Simulation summary

We ran r2SCAN meta-GGA on NaSrCuF$_{6}$ (space group P312, No. 149) and found that its highest spin moment of any atom is 1.242 Bohr magnetons.
When CuMoO$_{4}$ (space group Cmcm, No. 63) is calculated with r2SCAN meta-GGA, the mean atomic volume is 13 Å^3/atom. In experiments on CuMoO4 (P-1), the volume is 11.13 Å³/atom (diffraction).
We ran r2SCAN meta-GGA on a neutral scandium monovacancy (site 2 of 4) in YScN$_{2}$ (space group R3m, No. 160) (supercell size: 48 atoms) (remark: doubtful: the moment doesn't fit the electron count, so bands are partly filled on this k-mesh) and found that its total spin magnetic moment of the cell is 2.133 Bohr magnetons and its highest spin moment of any atom is 0.284 Bohr magnetons.
We ran HISS on a freestanding sheet of USeO$_{5}$ (space group P2$_{1}$/m, No. 11) (2L) and found that its computed smallest direct gap is 5.352 eV.
We ran HSE06 hybrid DFT on the (100) surface of PtAu3 (space group I4/mmm) (10.3 Å film) (remark: doubtful) and found that its DOS within ~0.2 eV of E$_{F}$ is 0.205 states/eV per atom.
We ran optB88-vdW on the (100) facet of Nb$_{2}$IrSi$_{2}$ (space group P4/mbm, No. 127) (film 6.1 angstroms in thickness) (remark: doubtful: it includes the strain energy of another functional's geometry) and found that its specific surface energy is 2.3 J m⁻².
We ran v2-sregTM on ZrInSn (space group Cmcm) and found that its DOS within ~0.2 eV of E$_{F}$ is 0.510 states/eV per atom.
When a substitutional zinc impurity at the arsenic site in CdAs$_{2}$ (space group I4$_{1}$22, No. 98) (1-in-16 replacement) is calculated with r2SCAN+D3(BJ), the computed largest gap near E$_{F}$ is 0.555 eV and the computed occupied-unoccupied gap is 0.000 eV. In experiments on undoped CdAs2 (I4122), the band gap is 1.0 eV (approximate value, crystalline).